Within PET-OMAD-S (machine-learned potential), ordered Mg0.5Cd0.5Se0.5S0.5 (space group Pmm2, No. 25) (-1.5% biaxial strain in the (001) plane) (remark: without LO-TO splitting) is found to have a highest-frequency Γ mode without LO–TO splitting of 271 cm-1.

Ti4W5 (space group P-3m1, No. 164) was studied in PET-OMat-S (machine-learned potential) (remark: without LO-TO splitting), where its highest-frequency Γ mode without LO–TO splitting equals 227 cm-1.

YPd (space group Cmcm) (+1.2% uniaxial strain along [010]) was studied in DFT (PBEsol) (remark: without LO-TO splitting), where its highest-frequency Γ mode without LO–TO splitting equals 167 cm-1.

Al2Se5 (space group C2/m, No. 12) (-3% uniaxial strain along [010]) was studied in DFT-LDA (remark: without LO-TO splitting), where its highest-frequency Γ mode without LO–TO splitting equals 454 cm-1.

MgPb4Se5 (space group C2/m) was studied in SevenNet-l3i5 (machine-learned potential) (remark: without LO-TO splitting), where its highest-frequency Γ mode without LO–TO splitting equals 180 cm-1.

Cs2SiS3 (space group C2/m) (-2.25% uniaxial strain along [010], other dimensions held) was studied in DFT (PBEsol) (remark: without LO-TO splitting), where its highest-frequency Γ mode without LO–TO splitting equals 575 cm-1.

ordered CdS0.2Se0.6Te0.2 (space group R3m, No. 160) (at 2 GPa) was studied in Stillinger-Weber (force field) (remark: without LO-TO splitting), where its highest-frequency Γ mode without LO–TO splitting equals 362 cm-1.

Within BEEF-vdW, WSSe (space group R3m, No. 160) (+0.5% biaxial strain in the (0001) plane) (remark: without LO-TO splitting) is found to have a highest-frequency Γ mode without LO–TO splitting of 401 cm-1. Experimentally, WSSe (Janus 2H-type monolayer, P3m1) has a highest zone-centre phonon of 423 cm⁻¹ (monolayer, 10 K, Raman).

Within DFT (r2SCAN), ordered HgS0.5Se0.5 (space group R3m, No. 160) (remark: without LO-TO splitting) is found to have a highest-frequency Γ mode without LO–TO splitting of 241 cm-1.

Within DFT (PBEsol), Ta4Mo (space group I4/m) (remark: without LO-TO splitting) is found to have a highest-frequency Γ mode without LO–TO splitting of 205 cm-1.

Within DFT (r2SCAN), Ti3Zn (space group I4/mmm, No. 139) (remark: without LO-TO splitting) is found to have a highest-frequency Γ mode without LO–TO splitting of 278 cm-1.

Nb5MoCN5 (space group P3m1, No. 156) was studied in DFT (PBEsol) (remark: without LO-TO splitting), where its highest-frequency Γ mode without LO–TO splitting equals 688 cm-1.

Within PET-OMat-S (machine-learned potential), ordered Cd0.25Hg0.5Zn0.25Te (space group R3m, No. 160) (remark: without LO-TO splitting) is found to have a highest-frequency Γ mode without LO–TO splitting of 167 cm-1.

ordered Ga0.5Al0.5Bi (space group R3m, No. 160) was studied in DFT (PBEsol) (remark: without LO-TO splitting), where its highest-frequency Γ mode without LO–TO splitting equals 282 cm-1.

Within DFT (r2SCAN), HfNi5 (space group Cmmm) (+3% biaxial strain in the (100) plane, other dimensions held) (remark: without LO-TO splitting) is found to have a highest-frequency Γ mode without LO–TO splitting of 234 cm-1.

Cr2Ir (space group Cmcm, No. 63) (+2.25% shear strain between [100] and [010]) was studied in PET-OMat-S (machine-learned potential) (remark: without LO-TO splitting), where its highest-frequency Γ mode without LO–TO splitting equals 268 cm-1.

beta-TaNO was studied in DFT (PBEsol) (remark: without LO-TO splitting), where its highest-frequency Γ mode without LO–TO splitting equals 827 cm-1. As measured, it has a highest zone-centre phonon of 835 cm⁻¹ (powder, Raman at ambient conditions).

MgTe (space group R3m, No. 160) was studied in DFT (PBEsol) (remark: without LO-TO splitting), where its highest-frequency Γ mode without LO–TO splitting equals 269 cm-1.

vacancy-ordered double perovskite Rb2TiCl6 (space group Fm-3m) was studied in DFT (PBEsol) (remark: without LO-TO splitting), where its highest-frequency Γ mode without LO–TO splitting equals 328 cm-1.

Within DFT (r2SCAN), Ga4Cd (space group C2/m, No. 12) (remark: doubtful: it relaxed to a cell whose proportions differ from the given one's by over 8%; without LO-TO splitting) is found to have a highest-frequency Γ mode without LO–TO splitting of 230 cm-1.

Within DFT (PBEsol), LaHSe2 (space group P21/m) (on the lattice of LaHS2) (remark: without LO-TO splitting) is found to have a highest-frequency Γ mode without LO–TO splitting of 2256 cm-1.

Within PET-OMAD-S (machine-learned potential), Ba6SSe3Te2 (space group C2/m, No. 12) (remark: without LO-TO splitting) is found to have a highest-frequency Γ mode without LO–TO splitting of 159 cm-1.

Within DFT-LDA, AgSeF6 (space group Fm-3m) (remark: without LO-TO splitting) is found to have a highest-frequency Γ mode without LO–TO splitting of 498 cm-1.

Within PET-OMat-S (machine-learned potential), HfSi2GeO8 (space group Cmm2, No. 35) (remark: without LO-TO splitting) is found to have a highest-frequency Γ mode without LO–TO splitting of 859 cm-1.

ZrAl2 (space group P6/mmm, No. 191) was studied in DFT (PBEsol) (remark: without LO-TO splitting), where its highest-frequency Γ mode without LO–TO splitting equals 409 cm-1.

Within DFT (PBEsol), Ga9NAs8 (space group P31m, No. 157) (+0.8% biaxial strain in the (10-10) plane) (remark: doubtful: differences from other cells or methods may come from unequal k-meshes, smearings or other settings; without LO-TO splitting) is found to have a highest-frequency Γ mode without LO–TO splitting of 457 cm-1.

Fe3CoNi2 (space group P4/mmm, No. 123) was studied in MACE-MPA-0 (machine-learned potential) (remark: without LO-TO splitting), where its highest-frequency Γ mode without LO–TO splitting equals 239 cm-1.

YAuOSe (space group Cmme, No. 67) was studied in hybrid DFT (HSE06) (remark: without LO-TO splitting), where its highest-frequency Γ mode without LO–TO splitting equals 494 cm-1.

β-Nb2C (space group P-31m, No. 162) was studied in DFT (PBEsol) (remark: without LO-TO splitting), where its highest-frequency Γ mode without LO–TO splitting equals 663 cm-1.

Cd2GeO4 (space group C2/m, No. 12) (on the lattice of Cd2HfO4) was studied in DFT (r2SCAN) (remark: without LO-TO splitting), where its highest-frequency Γ mode without LO–TO splitting equals 632 cm-1.

ordered Ga0.5Al0.5Se (space group P-6m2, No. 187) (on the lattice of GaAlTe2) was studied in r2SCAN+D3(BJ) (remark: without LO-TO splitting), where its highest-frequency Γ mode without LO–TO splitting equals 422 cm-1.

ordered Sc0.5Al0.5N (space group P3m1, No. 156) was studied in DFT (PBEsol) (remark: without LO-TO splitting), where its highest-frequency Γ mode without LO–TO splitting equals 662 cm-1.